| formula | symmetry | method | remark | result | observed |
|---|---|---|---|---|---|
| BiRuTaO7 | Imma, #74 | r2SCAN+rVV10 | - | mass per unit volume 7.11 g/cc; energy above the convex hull of competing phases 161 meV per atom; cohesive energy (E_coh) 5.46 eV per atom; DOS at EF 0.24 per eV per atom | - |
| Sr2MoO5 | Pna2_1, #33 | r2SCAN | - | computed bandgap 3.18 eV | - |
| Ge2SeS | P2_1/m, #11 | r2SCAN+rVV10 | - | computed direct gap Eg^dir 1.09 eV; computed Eg (with SOC) 0.57 eV | Ge2SeS (alloy, Pnma): smallest direct gap 1.38 eV (polarised absorption and photoreflectance), band gap 1.28 eV (optical absorption) |
| MgFeAg2 | Cmcm, #63 | r2SCAN | the magnetic order is undecided | net spin moment 0.69 μB/atom | - |
| KCr3MnH12 | P1 | r2SCAN | - | computed bandgap 0.72 eV | - |
| Al2S3 | R-3c, #167 | r2SCAN | - | mass per unit volume 2.89 g/cc; energy above the convex hull of competing phases 38 meV per atom; cohesive energy (E_coh) 4.42 eV per atom | density 2.36 g/cm³ (γ); Al2S3 (P61): cohesive energy 4.59 eV per atom (heats of formation) |
| VB2O4 | Cc, #9 | r2SCAN+U | - | bulk modulus B0 169 GPa | - |
| MgBe2H6 | P2_1, #4 | r2SCAN | - | V/N 8.6 Å3/atom | - |